DFT results

formula & symmetry & case & theory & atomic volume [A^3/atom] & measured \\
\hline
AlGaIn₂As₄ & P4̄m2, tetragonal & - & PET-MAD-S 1.6 (machine-learned potential) & 25.5 & - \\
SrO₂ & I4/mmm, tetragonal & - & DFT (r2SCAN) & 13.9 & volume 13.76 Å³/atom (diffraction) \\
VTiGe₂ & Immm, orthorhombic & - & DFT (PBEsol) & 14.8 & - \\
ZrTaW & Imma & - & EAM (force field) & 19.6 & - \\
Au3CuSn2Sb2 & P2 & 2 + 2 superlattice & PET-OMAD-S (machine-learned potential) & 21.8 & - \\
Cr₂VNbTi₂N₆ & P3m1, trigonal & 1/1 superlattice & DFT (LDA) & 8.9 & - \\
WMoN₂ & P3m1, trigonal & 2/2 superlattice & DFT (PBEsol) & 9.9 & - \\
anatase HfO₂ & - & - & DFT (PBE) & 14.2 & HfO2 (P21/c): volume 11.53 Å³/atom (diffraction) \\
zinc-blende AlAs & F-43m & - & DFT (PBE) & 23.5 & volume 22.67 Å³/atom (diffraction) \\
PdPtSiGe & Pmc2₁, orthorhombic & 1/1 superlattice & PET-OMAD-S (machine-learned potential) & 15.3 & - \\
MoZr₂HfC₄ & Cm, monoclinic & - & DFT (PBEsol) & 12.5 & - \\
ZnLi₂O₂ & P3̄m1, trigonal & - & DFT (PBEsol) & 8.7 & - \\
NbTaSc₂O₈ & Cmmm, orthorhombic & 1/1 superlattice & MACE-MPA-0 (machine-learned potential) & 12.2 & - \\
ReScCaSrO₆ & F4̄3m, cubic & 1/1 superlattice & SevenNet-l3i5 (machine-learned potential) & 13.1 & - \\
Pd & Fm-3m & - & DFT (LDA) & 14.2 & volume 14.71 Å³/atom (diffraction) \\
θ-TaN & - & - & BLYP & 11.3 & volume 10.78 Å³/atom (diffraction) \\
GaNi₃ & Pm3̄m, cubic & - & CHGNet 0.3.0 (machine-learned potential) & 11.4 & - \\
Sn₂Cu₂AuAg & P4/mmm, tetragonal & 2/2 superlattice & DFT (PBEsol) & 17.7 & - \\
Zr₂BaSrO₆ & P4/mmm, tetragonal & - & MACE-MPA-0 (machine-learned potential) & 15.1 & - \\
alpha-Zr & P63/mmc & - & PET-OMAD-S (machine-learned potential) & 22.5 & volume 23.28 Å³/atom (diffraction) \\
Pt₂PdFe & P4/mmm, tetragonal & - & DFT (PBEsol) & 14.3 & - \\
BiLiTe₂ & I4₁/amd, tetragonal & - & AM05 & 29.8 & - \\
GaInNAs & Pc, monoclinic & 2/2 superlattice & DFT (LDA) & 18.6 & - \\
Zn₂STe & P4̄m2, tetragonal & - & Stillinger-Weber (force field) & 24.2 & - \\
AlGaAsSb & R3m, rhombohedral & - & DFT (PBEsol) & 25.7 & - \\
HgCdS₂ & P3m1, trigonal & 1/1 superlattice & DFT (LDA) & 24.4 & - \\
Zr2TaNbN4 & P21/m & 2 + 2 superlattice & DFT (PBEsol) & 11.1 & - \\
ZrTiN₂ & C2/m, monoclinic & - & DFT (r2SCAN) & 10.9 & - \\
Mg₃CdSe₄ & Cm, monoclinic & - & PET-MAD-S 1.6+D3(BJ) (machine-learned potential) & 26.5 & - \\
WSeS & R3m, rhombohedral & 2/2 superlattice & PET-OMat-S+D3(BJ) (machine-learned potential) & 18.8 & - \\
Nb₂ZrHfN₄ & Pmm2, orthorhombic & 1/1 superlattice & DFT (PBE) & 11.3 & - \\
NiAs-type MoN & - & - & PW91 & 10.1 & MoN (P63mc): volume 10.01 Å³/atom (diffraction) \\